Calculated properties

We ran DFT (PBEsol) on cubic NiCd$_{4}$ (space group Im-3m, #229) (remark: without LO-TO splitting) and found that its highest phonon wavenumber at q = 0 (without LO–TO splitting) is 242 1/cm. When tetragonal Pd$_{3}$Ni$_{3}$Zn$_{2}$N$_{2}$ (space group P4mm, #99) is calculated with DFT (PBEsol), the volume per atom is 12.1 A^3/atom. We ran DFT (PBE) on willemite-II trisilicon tetranitride and found that its calculated direct gap E$_{g}$,dir is 4.339 eV. In the lab, Si3N4 (cubic spinel, Fd-3m) shows a band gap of 4.8 eV (powder, soft X-ray absorption and emission spectroscopy). We ran PET-OMat-S+D3(BJ) (machine-learned potential) on InGaS2 (space group P-6m2) (on the lattice of InGaSe2) and found that its minimum optical phonon frequency ω$_{min}$ at the Γ point (imaginary modes negative) is 13.89 1/cm. We ran PET-MAD-S 1.6 (machine-learned potential) on monoclinic SnSi$_{3}$CGe$_{3}$ (space group Cm, #8) (+1.2% uniaxial strain along [001]) and found that its E$_{strain}$ is 1.330 meV/atom and its uniaxial stress (tension positive) is 1.761 GPa. When Heusler Co2MnGa (space group Fm-3m) is calculated with DFT (r2SCAN), the DOS near E$_{F}$ (about ±0.2 eV) is 0.654 states/eV per atom, the average band velocity magnitude at E$_{F}$ is 2.369 10⁵ m/s, the spin polarization P close to the Fermi level is 16.95 %, the G$_{VRH}$ is 101.5 GPa, the modulus of elasticity (Hill average) is 257.7 GPa and the stiffness matrix element C11 is 256.4 GPa. We ran hybrid DFT (HSE06) on rhombohedral Sr$_{3}$EuSi$_{8}$ (space group R32, #155) and found that its maximum site-projected spin moment is 6.937 μ_B. We ran DFT (r2SCAN) on orthorhombic titanium monosilicide (space group Cmmm, #65) (+2.25% biaxial strain in the (001) plane, other dimensions held) and found that its DOS near E$_{F}$ (about ±0.2 eV) is 0.537 states/eV per atom, its E$_{strain}$ is 12.99 meV/atom and its average in-plane stress (σ$_{xx}$ + σ$_{yy}$)/2 (tensile > 0) is 6.059 GPa. When a 2D slab of ordered VS$_{1.5}$Se$_{0.5}$ is calculated with DFT-LDA, the total magnetic moment per atom is 0.12 μB per atom. We ran DFT-LDA on trigonal Au$_{8}$WSSe$_{6}$ (space group P3m1, #156) (remark: doubtful: it includes the strain energy of another functional's geometry) and found that its ΔE$_{f}$ is 0.56 eV per atom. When tetragonal PbTi$_{2}$SnSe$_{6}$ (space group P4/mmm, #123) is calculated with DFT (PBE), the volume per atom is 25.0 A^3/atom. When hexagonal cadmium monoxide (space group P6$_{3}$mc, #186) is calculated with DFT (PBE), the G$_{VRH}$ is 18.52 GPa, the modulus of elasticity (Hill average) is 52.08 GPa, the stiffness matrix element C11 is 120.1 GPa, the stiffness matrix element C12 is 86.65 GPa, the stiffness matrix element C13 is 72.87 GPa and the stiffness matrix element C33 is 126.5 GPa. We ran SevenNet-l3i5 (machine-learned potential) on tetragonal LaBiAl$_{2}$O$_{6}$ (space group P4/mmm, #123) and found that its stiffness matrix element C44 is 137.9 GPa, its Poisson's ratio from the Hill-averaged bulk and shear moduli is 0.272, its longitudinal sound speed in the polycrystalline material is 6.853 km/s, its polycrystalline transverse sound velocity is 3.836 km/s and its Debye temperature from elastic wave velocities is 571.3 K. We ran EAM (force field) on hexagonal MoAg (space group P-6m2, #187) and found that its minimum optical phonon frequency ω$_{min}$ at the Γ point (imaginary modes negative) is 77.89 1/cm. We ran HSE06@PBE on trigonal ordered In$_{0.5}$Al$_{0.5}$N (space group P3m1, #156) (-1% biaxial strain in the (0001) plane) and found that its calculated E$_{g}$ is 2.02 eV. Experimentally, In0.5Al0.5N (alloy, wurtzite, P63mc) has an optical gap of 2.56 eV (film, sputtered on sapphire, degenerate n-type 10^20-10^21 cm-3, Burstein-Moss shifted). When BaSrTi2O6 (space group Pm) (at 1.5 GPa) is calculated with vdW-DF-C09, the effective mass of electrons is 0.60 m₀. When tetragonal ordered InSb$_{0.5}$As$_{0.5}$ (space group P-4m2, #115) is calculated with DFT (PBEsol) (remark: without LO-TO splitting), the highest phonon wavenumber at q = 0 (without LO–TO splitting) is 198 1/cm. We ran DFT-LDA on TaRu (space group P4/mmm) (+1% biaxial strain in the (001) plane) and found that its volume per atom is 15.3 A^3/atom. Measurements on unstrained TaRu (P4/mmm) find a volume of 15.79 Å³/atom (diffraction). When rhombohedral ZrNbCN (space group R3m, #160) is calculated with DFT-LDA, the volume per atom is 11.3 A^3/atom. We ran DFT (PBEsol) on monoclinic ordered Hf$_{0.5}$Zr$_{0.25}$Ti$_{0.25}$O$_{2}$ (space group P2/m, #10) (+1.5% uniaxial strain along [001], other dimensions held) (remark: doubtful) and found that its effective mass of electrons is 1.50 m₀. We ran DFT (r2SCAN) on Fe5Si3 (space group P63/mcm) and found that its total magnetic moment per atom is 1.17 μB per atom. Experiment gives it a saturation moment per atom of 0.606 μB (D8_8 (Mn5Si3 type), 0 K). When orthorhombic Fe$_{2}$PtPd$_{3}$Ni$_{2}$ (space group Amm2, #38) is calculated with vdW-DF2, the volume per atom is 14.9 A^3/atom. We ran PBE+D3(BJ) on hexagonal TaMoSe$_{4}$ (space group P-6m2, #187) and found that its volume per atom is 20.5 A^3/atom. We ran GW (G0W0@PBEsol) on GaAl3N4 (space group P3m1) and found that its calculated direct gap E$_{g}$,dir is 4.631 eV. In experiments on Al0.75Ga0.25N (alloy, wurtzite, P63mc), the band gap is 5.25 eV (film, 300 K, deep-UV photoluminescence).